- BiCu3O2(SeO3)2Cl [Pmmn]: r2SCAN+D3 a-axis lattice constant 6.301 Å, b lattice parameter 9.626 Å, unit-cell edge length c 7.200 Å [experimental value: a = 6.354, b = 9.63, c = 7.22 Å (diffraction, on the paper's own axes)]